DFT results

We ran r²SCAN on a Se substitutional on As ($\mathrm{Se_{As}}$) (site 3 of 3) in Al$_6$P$_2$As$_3$Sb (space group P3m1) (1-in-12 replacement) and found that its ΔE$_{sub}$ is 0.68 eV.

When Si$_8$CGe$_7$ (space group Pm) is calculated with r²SCAN, the density of states within about 0.4 eV of the Fermi energy is 0.058 states/eV per atom.

We ran optPBE-vdW on an Ag substitutional on Al ($\mathrm{Ag_{Al}}$) in γ-TiAl (1-in-16 replacement) and found that its ΔE$_{sub}$ is 0.91 eV.

When the (100) facet of titanium tin carbide (Ti$_3$SnC) (space group P4/mbm) (film thickness 5.9 Å) is calculated with r2SCAN+SOC, the surface energy σ is 2.16 J m⁻².

We ran LDA on an Al substitutional on Ga ($\mathrm{Al_{Ga}}$) in In$_2$Ga$_2$P$_3$As (space group Fmm2) (1-in-8 replacement) (remark: doubtful: it includes the strain energy of another functional's geometry) and found that its ΔE$_{sub}$ is -0.45 eV.

We ran MACE-MPA-0 (machine-learned potential) on neutral Ga on the Ti site ($\mathrm{Ga_{Ti}}$) in HfTiNi$_2$Cu$_2$Ga$_2$ (space group P$\bar{4}$m2) (pure-element reservoirs, 32-atom supercell) and found that its defect formation enthalpy ΔH$_f$ is 1.20 eV.

When a Se substitutional on Te ($\mathrm{Se_{Te}}$) (site 3 of 3) in 1T'-TaTe$_2$ (1-in-18 replacement) is calculated with r2SCAN+SOC, the density of states within about 0.4 eV of the Fermi energy is 0.375 states/eV per atom.

We ran HSE on the (010) surface of Ba2SrWO6 (space group C2/m) (12.0 Å film) and found that its surface energy σ is 0.83 J m⁻².

Experiment gives undoped CaMoO4 (I41/a) a band gap of 4.76 eV (single crystal, optical absorption edge). When a Se substitutional on O ($\mathrm{Se_{O}}$) in scheelite-type CaMoO$_4$ (space group I4$_1$/a) (1-in-16 replacement) is calculated with r²SCAN, the computed width of the largest electronic gap close to E$_F$ is 2.217 eV and the computed energy gap between occupied and unoccupied states is 2.217 eV.

When the (11$\bar{2}$0) facet of NaIBr$_2$ (space group P6$_3$/mmc) (film thickness 6.9 Å) is calculated with HSE, the ionization potential is 6.66 eV.

When a Ge substitutional on Co ($\mathrm{Ge_{Co}}$) in PtCoO$_2$ delafossite (1-in-7 replacement) is calculated with TPSS, the density of states within about 0.4 eV of the Fermi energy is 0.396 states/eV per atom.

When DyAgCu3Au (space group Cm) is calculated with GGA-PBEsol, the computed bandgap is 0.00 eV.

We ran r²SCAN on the (10-10) surface of AuNiBi2 (space group P-3m1) (15.0 Å film) and found that its average nearest-neighbour interatomic distance is 2.712 Å, its height difference between the highest and lowest nuclei in the film is 13.58 Å and its separation of the closest pair of atoms is 2.688 Å.

When neutral Fe on the Ir site ($\mathrm{Fe_{Ir}}$) (next to 2 Fe, 8 Ir and 2 Mo) in MoFeIr$_6$ intermetallic (space group P4/mmm) (pure-element reservoirs, 32-atom supercell) is calculated with r2SCAN+rVV10 (remark: not the ground state; doubtful: it includes the strain energy of another functional's geometry), the defect formation enthalpy ΔH$_f$ is 0.45 eV.

We ran r²SCAN on Fe substituting for Co in Mg4Co (space group C2/c) (1 in 6) and found that its density of states within about 0.4 eV of the Fermi energy is 0.405 states/eV per atom, its spin polarization near the Fermi level is -18.00 %, its total spin moment per cell is 8.8 μB and its largest on-site spin moment is 2.668 μB.

We ran r2SCAN+rVV10 on Ni$_3$Ag$_3$Au$_2$In$_{16}$ intermetallic (space group I222) and found that its computed bandgap is 0.00 eV.

When In2SiS3 (space group P-1) is calculated with rVV10, the conduction-band effective mass is 0.42 m₀.

When Ti$_4$Ir$_2$Co intermetallic (space group R$\bar{3}$m) is calculated with GGA-PBEsol (remark: without LO-TO splitting), the highest optical phonon frequency at Γ is 274 cm-1.

When As substituting for Sn in RhSn2 (space group I4/mcm) (25% As) is calculated with LAK, the density of states within about 0.4 eV of the Fermi energy is 0.435 states/eV per atom.

We ran AM05 on SrLa$_2$Sn$_2$ intermetallic (space group P4/mbm) and found that its density of states within about 0.2 eV of the Fermi energy is 0.800 states/eV per atom.

We ran WC on the (110) surface of Sc2W2C3 (space group C2/m) (9.1 Å film) (remark: doubtful: it includes the strain energy of another functional's geometry) and found that its surface energy σ is 2.65 J m⁻².

We ran r²SCAN on a neutral La-on-Ba antisite defect (LaBa) in triclinic Ba2LaRuO6 (space group P-1) (30-atom host supercell) (remark: not the ground state) and found that its total spin moment per cell is 8 μB and its largest on-site spin moment is 1.665 μB.

When a neutral Sr vacancy in SrCuF4 (space group I4/mcm) (24-atom cell) is calculated with GGA-PBEsol, the total spin moment per cell is 2 μB and the largest on-site spin moment is 0.362 μB.

When the (010) facet of Ge$_3$Si (space group Pmm2) (hydrogen-terminated film, 6.5 Å thick) is calculated with HSE12s, the ionization potential is 4.86 eV.